InB$_2$N$_3$ (R32) was studied in DFT-r2SCAN, where its D(E) averaged from about 0.4 eV below to about 0.4 eV above E$_F$ equals 0.257 states/eV per atom.

Within r2SCAN+rVV10, La$_2$WMoN$_6$ (Pmm2) (ε_[010] = +2.4%, uniaxial) is found to have a V/N of 13.2 A^3/atom.

MgCd$_4$ZnS$_6$ (P3m1) (-2.4% biaxial strain parallel to (10$\bar{1}$0)) was studied in PET-MAD-S 1.6 (machine-learned potential), where its energy relative to the unstrained structure equals 7.014 meV per atom and its average in-plane normal stress (+ tensile, − compressive) equals -1.966 GPa.

α-Sn was studied in optB88-vdW, where its V/N equals 37.4 A^3/atom. Experimentally, Sn (Fd-3m) has a volume of 34.19 Å³/atom (diffraction).